Simulation summary

RPBE predicts that alpha-Bi2O5Se (remark: it relaxed far from the starting structure; of the electrons alone, at long wavelengths) has a refractive index of 2.09 and a birefringence of 0.229.

r2SCAN, at 300 K with vibrations gives cubic perovskite strontium germanate a volume of 11 Å³/atom. Experiment gives SrGeO3 (C2/c) a volume of 15.91 Å³/atom (293 K, diffraction).

r2SCAN+D4 gives pyrite-type platinum diantimonide (Pa-3) a lattice constant a of 6.481 Å. When it is measured, a = 6.44 Å (pyrite type).

r2SCAN+D3 gives hexagonal InSc3 (P63/mmc) a volume of 23 Å³/atom. Experimentally, InSc3 (P63/mmc) has a volume of 23.13 Å³/atom (diffraction).

vdW-DF-cx predicts that hcp Y (P63/mmc) has a volume of 32 Å³/atom. Experiment gives it a volume of 33.18 Å³/atom (diffraction).

vdW-DF-cx gives SrCu2O2 (I41/amd) a lattice constant a of 5.413 Å and a lattice constant c of 9.831 Å. In experiments on it, a = 5.48 Å (single crystal, X-ray diffraction).

SCAN predicts that orthorhombic beryllium silicon nitride has a volume of 8 Å³/atom. In the lab, it shows a volume of 8.36 Å³/atom (diffraction).

optB86b-vdW gives CdI2-type vanadium(II) chloride a spin moment of V of 2.27 μB.

PBE0 gives CrLiGe2O6 (P21/c) a formation energy of -2.0 eV/atom.

HSEsol gives L12 AuCu3 an isotropic shear modulus of 49.0 GPa, an isotropic Young's modulus of 133 GPa, an isotropic Poisson's ratio of 0.358, an elastic constant C11 of 189 GPa, an elastic constant C12 of 139 GPa and an elastic constant C13 of 139 GPa. Experiment gives AuCu3 (Pm-3m) a C11 of 190.7 GPa (single crystal) and a C12 of 138.3 GPa (fcc, single crystal, ordered). Experiment gives AuCu3 (fcc, Fm-3m) a Young's modulus of 114.74 GPa (polycrystal).

optB88-vdW gives A15 IrCr3 a spin moment of Cr of 1.04 μB.

AM05 gives cubic nickel oxide an isotropic shear modulus of 72.2 GPa, an isotropic Young's modulus of 195 GPa, an isotropic Poisson's ratio of 0.352, an elastic constant C11 of 381 GPa, an elastic constant C12 of 139 GPa and an elastic constant C13 of 139 GPa. Measurements on it find a shear modulus of 84 GPa (298 K, fully dense), a Young's modulus of 231.9 GPa (single crystal, 298 K), a Poisson's ratio of 0.28 (single crystal, 298 K), a C11 of 334 GPa (read from graph) and a C12 of 125 GPa (298 K, ultrasonic).